Simulation summary

Within r2SCAN+rVV10, ThI3Cl in P21/c is found to have a volumetric mass density of 5.64 g/cc, an E_compound − E_competing phases of -6 meV per atom and an E_coh of 4.11 eV per atom.
NiVO4 in Cmcm was studied in r2SCAN+U, where its formation energy per atom equals -1.69 eV per atom.
Within r2SCAN meta-GGA, NaAg(NO2)2 in Cm is found to have a V/N of 13.7 Å³ per atom. In experiments on NaAg(NO2)2 (F222), the volume is 14.32 Å³/atom (diffraction).
Ca3GaAs3 in Pnma was studied in r2SCAN+rVV10, where its volumetric mass density equals 4.06 g/cc, its E_compound − E_competing phases equals -21 meV per atom and its E_coh equals 3.90 eV per atom. Experiment gives it a density of 4.02 g/cm³ (orthorhombic, calculated from X-ray cell).
TlFe2O5 in P-1 (element: Fe) was studied in r2SCAN, calibrated, where its Fe-57 chemical isomer shift equals 0.27 mm/s.
K3Pt4In2 in C2/c was studied in r2SCAN meta-GGA, where its volumetric mass density equals 9.55 g/cc, its E_compound − E_competing phases equals 52 meV per atom, its E_coh equals 3.67 eV per atom and its N(E_F) equals 0.34 per eV per atom.
Within r2SCAN+rVV10, BiCdO2Cl in Cmcm is found to have a volumetric mass density of 7.30 g/cc, an E_compound − E_competing phases of 62 meV per atom and an E_coh of 3.55 eV per atom.
Within r2SCAN+U, LiMn2FeO4 in I-42m is found to have a largest atom-resolved magnetic moment of 3.96 μB, a volume magnetization μ_0M of 0.60 T and an energy advantage of parallel spin alignment over the best alternative arrangement of -239 meV per magnetic atom.